Computed values

crystal & symmetry & case & theory & result & experimental value \\
\hline
MgCdS₂ & P4/mmm & - & GGA-PBEsol & crystal density 4.448 g cm⁻³; mean distance to the closest neighbouring atom 2.656 Å; lattice parameter a 3.756 Å; unit-cell edge length c 5.316 Å; average nearest-neighbor distance at the 6-coordinate Cd site 2.656 Å & - \\
Mn3Co3GaGe & P4mm & - & GGA-PBE & net magnetic moment μ 1.18 Bohr magnetons per atom & - \\
CaBrCl & P2/m & biaxially strained by -2.4% in the (001) plane & GGA-PBE & effective mass of electrons 0.75 m0 & - \\
Cs₂SnI₆ & Fm-3m & - & revPBE & mean atomic volume 55.9 Å³/atom & volume 43.67 Å³/atom (293 K, diffraction) \\